Computed values

## In3AlP2Sb2 [Pm], Sn substituting for P (next to 1 Al and 3 In), 1 in 8
HSE06 results
calculated largest spacing between adjacent energy levels near the Fermi level: 0.425 eV
calculated HOMO-LUMO gap: 0.000 eV

## In2PAs [#26]
HSE03 results
calculated largest spacing between adjacent energy levels near the Fermi level: 0.777 eV
calculated HOMO-LUMO gap: 0.777 eV

## In3Sc2YSe6 [#12], Sb substitutional on Se (SbSe) (site 1 of 2), 1 in every 18 substituted
rMS-RPBEl results
calculated largest spacing between adjacent energy levels near the Fermi level: 0.344 eV
calculated HOMO-LUMO gap: 0.000 eV

## B2PSb [#160]
HSE06 results
calculated largest spacing between adjacent energy levels near the Fermi level: 0.944 eV
calculated HOMO-LUMO gap: 0.944 eV

## columbite-type SnO2, P substitutional on O (PO), 1 in every 16 substituted
r²SCAN results
calculated largest spacing between adjacent energy levels near the Fermi level: 0.737 eV
calculated HOMO-LUMO gap: 0.000 eV
experiment: SnO2 (Pbcn): band gap = 3.74 eV (film, optical transmission)

## AlInZnO4 [#63], neutral O vacancy defect (VO) (next to 1 Al, 1 In and 1 Zn), simulation box of 28 atoms
DD-r²SCANH results
calculated largest spacing between adjacent energy levels near the Fermi level: 3.801 eV
calculated HOMO-LUMO gap: 3.801 eV

## V2Mg3O8 [#64], Ge substitutional on Mg (Ge_Mg) (site 1 of 2), 1 in every 6 substituted
HSE06 results
calculated largest spacing between adjacent energy levels near the Fermi level: 2.377 eV
calculated HOMO-LUMO gap: 2.217 eV
experiment: undoped V2Mg3O8 (Cmce): optical gap = 3.85 eV (fundamental absorption boundary, optical absorption)

## Tl3AsSe3 [#160], neutral native Se interstitial (Se_i), simulation box of 28 atoms
HSE06@PBE results
calculated largest spacing between adjacent energy levels near the Fermi level: 1.325 eV
calculated HOMO-LUMO gap: 1.325 eV
experiment: undoped Tl3AsSe3 (R3m): band gap = 1.3 eV

## AlGa3N4 [#121], neutral Al vacancy defect (VAl), simulation box of 32 atoms
DD-RSH-CAM results
remark: doubtful: the moment doesn't fit the electron count, so bands are partly filled on this k-mesh
calculated largest spacing between adjacent energy levels near the Fermi level: 1.742 eV
calculated HOMO-LUMO gap: 0.000 eV
total spin moment per cell: 0.500 Bohr magnetons
highest spin moment of any atom: 0.103 Bohr magnetons
experiment: AlGa3N4 (alloy, P63mc): band gap = 3.95 eV (film, 106 nm, 300 K, spectroscopic ellipsometry)

## HgCdBeTe3 [#8], neutral H interstitial (H_i), simulation box of 36 atoms
MVS results
calculated largest spacing between adjacent energy levels near the Fermi level: 1.573 eV
calculated HOMO-LUMO gap: 0.000 eV

## AuScBaS3 [#63]
GW (G0W0 from r²SCAN) results
calculated largest spacing between adjacent energy levels near the Fermi level: 2.157 eV
calculated HOMO-LUMO gap: 2.157 eV

## Ti2ZrGeO8 [#35], neutral Ti vacancy defect (VTi) (site 1 of 2), simulation box of 48 atoms
HSE06 results
calculated largest spacing between adjacent energy levels near the Fermi level: 1.757 eV
calculated HOMO-LUMO gap: 0.280 eV
total spin moment per cell: 2 Bohr magnetons
highest spin moment of any atom: 0.773 Bohr magnetons

## IrMgNaH6 [#216], Au substitutional on Mg (AuMg), 1 in every 4 substituted
HSE06 results
calculated largest spacing between adjacent energy levels near the Fermi level: 3.525 eV
calculated HOMO-LUMO gap: 0.000 eV
total spin moment per cell: 1 Bohr magnetons
highest spin moment of any atom: 0.248 Bohr magnetons

## Al5In2As6Sb [#8], neutral Al vacancy defect (VAl) (site 2 of 5), simulation box of 42 atoms
vdW-DF-cx results
calculated largest spacing between adjacent energy levels near the Fermi level: 0.790 eV
calculated HOMO-LUMO gap: 0.000 eV

## Cs4HBr3 [#65]
B3LYP results
calculated largest spacing between adjacent energy levels near the Fermi level: 4.502 eV
calculated HOMO-LUMO gap: 4.502 eV

## RuY3O6 [#148]
r²SCAN0 results
remark: doubtful
calculated largest spacing between adjacent energy levels near the Fermi level: 3.325 eV

## Cd4SSe2Te [#38]
TM results
calculated largest spacing between adjacent energy levels near the Fermi level: 0.377 eV
calculated HOMO-LUMO gap: 0.377 eV

## low-pressure Mg3BN3, Mo substitutional on Mg (MoMg) (4-fold site), 1 in every 24 substituted
HSE06 results
calculated largest spacing between adjacent energy levels near the Fermi level: 1.619 eV
calculated HOMO-LUMO gap: 1.619 eV
total spin moment per cell: 2 Bohr magnetons

## Mg2BaAs2O8 [#148], Sn substitutional on As (SnAs), 1 in every 8 substituted
PBEsol results
calculated largest spacing between adjacent energy levels near the Fermi level: 3.296 eV
calculated HOMO-LUMO gap: 0.000 eV

## MgZn3S3Te [P3m1]
AK13 results
calculated largest spacing between adjacent energy levels near the Fermi level: 1.693 eV
calculated HOMO-LUMO gap: 1.693 eV

## PtBaAs2O8 [#12], neutral O vacancy defect (VO) (site 2 of 3), simulation box of 36 atoms
DD-RSH-CAM results
calculated largest spacing between adjacent energy levels near the Fermi level: 5.004 eV
calculated HOMO-LUMO gap: 5.004 eV

## Zn4CdMg3O8 [#5], Ni substitutional on Zn (NiZn) (site 1 of 3), 1 in every 8 substituted
HSE06 results
calculated largest spacing between adjacent energy levels near the Fermi level: 2.589 eV
calculated HOMO-LUMO gap: 2.589 eV
total spin moment per cell: 2 Bohr magnetons
highest spin moment of any atom: 1.739 Bohr magnetons

## B2NP [#115], Si substitutional on N (SiN), 1 in every 16 substituted
HSE06 results
calculated largest spacing between adjacent energy levels near the Fermi level: 1.860 eV
calculated HOMO-LUMO gap: 0.000 eV

## ZnBaP2O7 [#2], Lu substitutional on Ba (LuBa), 1 in every 4 substituted
r²SCAN results
calculated largest spacing between adjacent energy levels near the Fermi level: 3.064 eV
calculated HOMO-LUMO gap: 0.945 eV